| crystal | space group | system | theory | remark | result | experimental value |
|---|---|---|---|---|---|---|
| HfIn₂BaO₆ | P4/mmm, no. 123 | - | PBEsol | - | ρ 7.862 g/cm3; avg. NN distance rNN 2.195 Å; unit cell dimension a 4.017 Å; c 8.397 Å; average distance from the In site to its 6 nearest neighbors 2.077 Å | - |
| Cu₂CaBaO₄ | Amm2, no. 38 | under 4 GPa pressure | PET-OMAD-S (machine-learned potential) | - | V/N 14 Å³/atom | - |
| Li2TiWO6 | R3 | -2.4% uniaxial strain along [0001] | PBE | - | V/N 10 Å³/atom | - |
| Cd₃MgS₂Se₂ | P3m1, no. 156 | - | r2SCAN | - | V/N 26 Å³/atom | - |
| 3C-SiC | - | +1.2% axial strain in the [001] direction | PET-OMat-S (machine-learned potential) | - | V/N 11 Å³/atom | unstrained SiC (F-43m): volume = 10.35 Å³/atom (diffraction) |
| GaYN₂ | P3m1, no. 156 | - | revPBE | - | V/N 16 Å³/atom | - |
| Ti₂SrSnO₆ | P4mm, no. 99 | - | MACE-MPA-0 (machine-learned potential) | doubtful: it relaxed to a cell whose proportions differ from the given one's by over 8% | V/N 14 Å³/atom | - |
| K₂HF | P4/mmm, no. 123 | - | PBE | - | hole effective mass (harmonic mean over directions) 1.224 m_0 | - |
| InAlP2 | P-4m2 | +0.8% biaxial strain in the (001) plane | PET-MAD-S 1.6 (machine-learned potential) | - | V/N 23 Å³/atom | - |
| SnGeSeTe | - | 2D slab, uniaxially strained in-plane by +1.6%, normal to a shortest lattice vector | rSCAN | doubtful | conduction band minimum below the vacuum level 3.3 eV | - |
| wurtzite BP | - | -1% (0001) biaxial strain | LDA | without LO-TO splitting | top zone-centre optical mode 844 cm-1 | unstrained BP (zinc blende, F-43m): highest zone-centre phonon = 794 cm⁻¹ (300 K, Raman scattering) |
| InLiTe₂ | P3m1, no. 156 | - | PET-MAD-S 1.6 (machine-learned potential) | - | formation energy per atom -0.7 eV per atom | - |